Computed values

Formula, Symmetry, Case, Theory, Remark, Magnetic moment [μB per atom], experiment
Mg5VO6, "C2/m, monoclinic", "(010) slab, 4.5 Å film", LDA+U, -, 0.18, -
Hf3VSe6Te2, "Pm, monoclinic", -, rVV10, -, 0.11, -
Ta3Mo2Fe, "P4/mmm, tetragonal", "(110) slab, 8.9 Å film", DFT-r2SCAN, -, 0.22, -
Cs2NaCrF6, "Fm-3m, cubic", "(110) slab, 12.2 Å film", LDA+U, -, 0.30, -
MnPd4, "I4/m, tetragonal", "(001) slab, 3.9 Å film", DFT-HSE06, not the ground state, 1.04, -
FrRbMnF6, "F-43m, cubic", "(110) slab, 9.4 Å film", DFT-PBEsol, -, 0.33, -
V2SnO6, "P-31m, trigonal", "(11-20) slab, 7.3 Å film", DFT-PBEsol, -, 0.00, -
U4ReOsAl6, "P-3m1, trigonal", -, rVV10, "doubtful: the cells may differ in a second way, such as a distortion that only some of them made, so their differences needn't come from the stated change", 0.69, -
CoPdNi2, "I-4m2, tetragonal", "(100) slab, 7.1 Å film", DFT-PBEsol, -, 0.94, -
Co3Ge2, "R-3m, rhombohedral", "(10-11) slab, 16.6 Å film", DFT-r2SCAN, -, 0.70, -
Rh2NiSn, Fm-3m, "(110) surface, 4.3 Å film", DFT-r2SCAN, -, 0.56, -
RuCoPbO6, "P312, trigonal", "(11-20) slab, 7.6 Å film", DFT-r2SCAN, doubtful, 0.18, -
Sc4FeCo3, I4/mmm, "(100) surface, 10.8 Å film", DFT-HSE06, -, 0.34, -
NiGaSn2O6, R3, -, DFT (LDA), -, 0.14, -
Ba3RuFe2O9, P-3m1, -, r2SCAN+SOC, -, 0.79, -
RuCrO4, Cmmm, "(010) surface, 9.6 Å film", DFT-r2SCAN, doubtful, 0.50, -
FeCo2Ge, "Fm-3m, cubic", -, BEEF-vdW, -, 1.36, saturation moment per atom 1.425 μB (full-Heusler)
UFe2Si2, I4/mmm, -, SOGGA, -, 0.05, -
CoPt5, "Cmmm, orthorhombic", -, DFT (LDA), -, 0.52, -
terbium oxytelluride, "I4/mmm, tetragonal", "(101) slab, 7.4 Å film", HSE03, -, 2.40, -
CoRuAg3Cu3, "P2/m, monoclinic", -, vdW-DF2, -, 0.24, -
Hf2Ir2CoNiAlGa, I212121, -, TM, -, 0.16, -
Fe4PdNi5, "Pmmm, orthorhombic", -, PBEsol+SOC, -, 1.41, -
Rh8Co, I4/mmm, -, DFT-HSE06, not the ground state, 0.72, -